monoclinic platinum titanium telluride PtTiTe<sub>2</sub> in P2<sub>1</sub>/c by r2SCAN+rVV10 → V/N 25.1 Å³/atom
tetragonal Zr-Cu compound ZrCu<sub>12</sub> in I4/mmm by r2SCAN → V/N 12.5 Å³/atom
In0.75Sc0.25TaO4 in P2/c, random alloy by r2SCAN → V/N 12.0 Å³/atom
C19H13BrO3S in P-1 by r2SCAN+rVV10 → V/N 10.1 Å³/atom
Y0.5Ca1.5Ru2O7 in Fd-3m, random alloy by r2SCAN → V/N 12.0 Å³/atom
Ba3Al3P5 in R-3c by r2SCAN+rVV10 → V/N 27.0 Å³/atom [measured: volume = 26.99 Å³/atom (200 K, diffraction)]
monoclinic strontium copper hafnium sulfide Sr<sub>2</sub>Cu<sub>2</sub>HfS<sub>5</sub> in C2/m by r2SCAN → V/N 20.6 Å³/atom
Ag<sub>1.8</sub>Cu<sub>0.2</sub>ZnSnS<sub>4</sub> in I-42m, disordered solid solution by r2SCAN → V/N 22.6 Å³/atom